Crystal	Symmetry	System	Functional	Remark	Result	measured
Sc$_{2}$YAl$_{2}$N$_{5}$ (scandium yttrium aluminum nitride)	R3m	-1.5% (0001) biaxial strain	HSE06 hybrid DFT	-	calculated smallest direct gap 2.026 eV; E(ε) − E(0) 8.104 meV/atom; mean in-plane normal stress in the tension-positive convention -8.305 GPa	-
Zn3CdS4	P-43m	-	DFT-LDA	-	calculated smallest direct gap 1.528 eV	Cd0.25Zn0.75S (alloy, P63mc): band gap = 3.2 eV (film, optical absorption)
Cd$_{3}$Hg$_{2}$S$_{4}$Te	Imm2	at 4 GPa	r²SCAN50	-	calculated smallest direct gap 3.147 eV	-
CaClNSr	R3m	-	MGGAC	-	calculated smallest direct gap 2.615 eV	-
CaPdF$_{6}$ (calcium palladium fluoride)	Fm$\bar{3}$m	+1% (111) biaxial strain	DFT (PBEsol)	-	calculated smallest direct gap 2.003 eV	-
SnO (tin oxide)	Pmn2$_{1}$	shear strain of +3.6% between the [100] and [001] directions	DD-RSH-CAM	-	calculated smallest direct gap 3.034 eV	unstrained SnO (P4/nmm): smallest direct gap = 2.5 eV
ScGa$_{4}$N$_{5}$ (scandium gallium nitride)	I$\bar{4}$m2	in the unit cell of ScAl$_{4}$N$_{5}$	HSE06 hybrid DFT	-	calculated smallest direct gap 3.642 eV	-
Y$_{2}$Se$_{3}$ (yttrium selenide)	R$\bar{3}$c	-	HSE06 hybrid DFT	-	calculated smallest direct gap 3.127 eV; harmonic average of the effective mass of holes over crystal directions 0.454 m0; Voigt–Reuss–Hill shear modulus 23.37 GPa; Young's modulus E in the Hill approximation 62.43 GPa; elastic stiffness coefficient c$_{11}$ 93.50 GPa; elastic stiffness coefficient c$_{12}$ 53.24 GPa	-
RbLiCdO$_{2}$ (rubidium lithium cadmium oxide)	C2/m	+3% (001) biaxial strain	HSE06 hybrid DFT	-	calculated smallest direct gap 2.588 eV	-
CsSnSb (cesium tin antimonide)	R3m	in the unit cell of RbSnSb	LDA (VWN)	-	calculated smallest direct gap 0.342 eV	-
AsBe$_{2}$Ge$_{2}$P$_{3}$	C2	-	HSE06 hybrid DFT	-	calculated smallest direct gap 1.795 eV; harmonic average of the effective mass of holes over crystal directions 0.245 m0	-
GeO$_{8}$Si$_{2}$Sn	Cmm2	-	DD-RSH-CAM	-	calculated smallest direct gap 5.979 eV	-
Na2Cu2ZrSe4	C2/m	-	SCAN0	-	calculated smallest direct gap 1.253 eV	-
RbKCa$_{2}$As$_{2}$ (rubidium potassium calcium arsenide)	P4mm	in the unit cell of RbKCa$_{2}$P$_{2}$	GW (G₀W₀@HSE06)	-	calculated smallest direct gap 2.985 eV	-
trigonal Mg$_{3}$Sb$_{2}$	-	ε_[0001] = +1%, uniaxial	PBEsol+D3	-	calculated smallest direct gap 1.285 eV	-
CdTe (cadmium telluride)	-	-	DD-RSH-CAM+SOC	-	calculated smallest direct gap 1.503 eV	band gap = 1.47 eV (direct)
3C-AlN	-	+3% biaxial strain parallel to (001), zero out-of-plane strain	DSH	-	calculated smallest direct gap 5.525 eV	AlN (F-43m): smallest direct gap = 5.93 eV (film, spectroscopic ellipsometry)
BaRaCaTeO6	F-43m	-	HSE06 hybrid DFT	-	calculated smallest direct gap 4.997 eV	-
PtCuAsS2	Cmc21	-	HSE06 hybrid DFT	doubtful	calculated smallest direct gap 1.207 eV	-
GeBi4Te7	P-3m1	+3% shear strain between [1-100] and [0001]	r²SCAN+rVV10	-	calculated smallest direct gap 0.764 eV	unstrained GeBi4Te7 (P-3m1): band gap = 0.21 eV (powder, temperature dependence of resistivity in the intrinsic region)
stannite-type Ag$_{2}$S$_{4}$SnZn	-	+1.5% (001) biaxial strain	evGW@r²SCAN	-	calculated smallest direct gap 1.367 eV	-
half-Heusler TiPtGe	F-43m	+3% biaxial strain in the (110) plane	r2SCAN meta-GGA	-	calculated smallest direct gap 1.676 eV	-
LaO$_{6}$PtSb	P312	+0.8% (0001) biaxial strain	TASK	-	calculated smallest direct gap 3.074 eV	-
K$_{3}$VO$_{4}$ (potassium vanadium oxide)	I$\bar{4}$2m	-2% (001) biaxial strain	HSE06 hybrid DFT	-	calculated smallest direct gap 5.247 eV	-